Simulation summary

With vdW-DF3-opt2, we obtain for TiMoSSe3 (P3m1) (+0.8% biaxial strain in the (0001) plane) a volume of 21 Å³/atom.

When ReO3 (Pm-3m) is measured, the volume is 13.02 Å³/atom (diffraction). Calculations on ReO3 (P6322, no. 182) with PET-OMat-S (machine-learned potential) yield a volume of 12 Å³/atom.

Calculations on Ag2HfWO6 (R-3, no. 148) with r2SCAN+D3(BJ) yield a volume of 12 Å³/atom.

With r²SCAN, we obtain for TiPt6Pd (P4/mmm) (at 15 GPa) a volume of 14 Å³/atom.

When Ru (P63/mmc) is measured, the volume is 13.57 Å³/atom (diffraction). Calculations on Ru (Fmm2) with GFN1-xTB (tight binding) yield a volume of 14 Å³/atom.

With PBEsol+D3(BJ), we obtain for K2GaF5 (P4/mmm) a volume of 16 Å³/atom.

Calculations on BSe (R-3m) (-2% biaxial strain in the (0001) plane) with r2SCAN+rVV10 yield a volume of 16 Å³/atom.

With MACE-MPA-0 (machine-learned potential), we obtain for Sc4TiN4 (I4/m) a volume of 12 Å³/atom.

Calculations on Mg2Hg4Se5S (Cm, no. 8) with r2SCAN+D4 yield a volume of 27 Å³/atom.

With r²SCAN, we obtain for La2Pb2S3OCl2 (Pm) a volume of 31 Å³/atom.

Calculations on Co4Ir2Ni3 (C2/m, no. 12) with vdW-DF2 yield a volume of 13 Å³/atom.

With optB88-vdW, we obtain for Ca2SnSe3 (P-3m1, no. 164) a volume of 27 Å³/atom.

With SG4, we obtain for SrPdAg4 (P-6m2, no. 187) (-3% biaxial strain in the (10-10) plane) a volume of 20 Å³/atom.

With HSE06, we obtain for Cd7Sn3 (C2/m, no. 12) a volume of 24 Å³/atom.

With LDA, we obtain for NbGeAs (I4mm, no. 107) a volume of 16 Å³/atom.

With PET-OMat-S (machine-learned potential), we obtain for GaB2N2P (I-4m2, no. 119) (+2.4% biaxial strain in the (001) plane) a volume of 10 Å³/atom.

With PBEsol, we obtain for SrAg6F8 (R-3, no. 148) (-1.5% uniaxial strain along [1-100]) a volume of 15 Å³/atom.

Calculations on InBiO4 (Cmmm, no. 65) with r²SCAN yield a volume of 13 Å³/atom.

Calculations on AgPtAs (F-43m) with N12 yield a volume of 19 Å³/atom.

Calculations on Mg2TiSe4 (Fd-3m, no. 227) (at 1.5 GPa) with mBEEF yield a volume of 23 Å³/atom.

Calculations on MgHg3Te4 (P-43m) with AM05 yield a volume of 35 Å³/atom.

With SOGGA, we obtain for Mg2Hg4SeS5 (Cm, no. 8) a volume of 25 Å³/atom.

Calculations on Au5AgZn (P4/mmm, no. 123) with PBEsol yield a volume of 17 Å³/atom.

Calculations on ScRhZn4 (F-43m, no. 216) with mBEEF yield a volume of 14 Å³/atom.

Experiment gives Ac2O3 (P-3m1) at ambient pressure a volume of 18.16 Å³/atom (diffraction). With PBEsol, we obtain for Ac2O3 (P-3m1, no. 164) (at 8 GPa) a volume of 17 Å³/atom.

Calculations on Heusler MnCo2Ge (-4.5% biaxial strain in the (001) plane) with r²SCAN yield a volume of 11 Å³/atom.

Calculations on Li2MgHgF6 (R3) (+1% uniaxial strain along [0001]) with PBEsol yield a volume of 11 Å³/atom.

With PBEsol, we obtain for CaBe2PAs (I4mm, no. 107) a volume of 16 Å³/atom.

With PET-OMat-S (machine-learned potential), we obtain for TaMo2CN2 (Cm, no. 8) a volume of 11 Å³/atom.

With PBEsol, we obtain for VWIrCu (Pmmm, no. 47) a volume of 13 Å³/atom.

With TPSS, we obtain for Ca6SnSe2S6 (Fm-3m) a volume of 25 Å³/atom.

Calculations on Y2PtO2 (I4/mmm, no. 139) with PBEsol yield a volume of 17 Å³/atom.